DFT results

At the r²SCAN+rVV10 level, Ag₂NiSe₄V (space group P4̄2m) shows a mean atomic volume of 25.2 Å^3/atom. At the r2SCAN meta-GGA level, AgCSc₃ (space group Imma) shows a mean atomic volume of 18.2 Å^3/atom. At the r²SCAN+U level, Fe₇O₈ (space group P1̄) shows a mean atomic volume of 10.6 Å^3/atom. According to r2SCAN meta-GGA, GaIn₂Zn (space group R3m) has a mean atomic volume of 22.6 Å^3/atom. At the r²SCAN+rVV10 level, CuK₅S₂Te (space group P4/mmm) shows a mean atomic volume of 39.9 Å^3/atom. At the r2SCAN meta-GGA level, P₅Zn₆ (space group R3̄c) shows a mean atomic volume of 17.1 Å^3/atom. At the r2SCAN meta-GGA level, Tl2Cr2O7 (space group P-1) shows a mean atomic volume of 16.8 Å^3/atom. When Tl2Cr2O7 (P-1) is measured, the volume is 16.72 Å³/atom (diffraction). According to r2SCAN meta-GGA, AuO₂Rh (space group P6₃/mmc) has a mean atomic volume of 12.7 Å^3/atom.